DFT results

## monoclinic ordered Ga0.75Al0.25As0.75Sb0.25 [No. 8]
MACE-MPA-0 (machine-learned potential) results
arithmetic mean of the Voigt and Reuss shear moduli: 29.36 GPa
Hill Young's modulus E_H: 75.54 GPa

## cubic HfSiO4 [No. 216]
DFT (PBE) results
arithmetic mean of the Voigt and Reuss shear moduli: 22.02 GPa
Hill Young's modulus E_H: 61.83 GPa
elastic modulus C11: 127.0 GPa
elastic modulus C12: 97.57 GPa
elastic modulus C44: 28.86 GPa
measured: HfSiO4 (I41/amd): Young's modulus 297 GPa (powder, nanoindentation)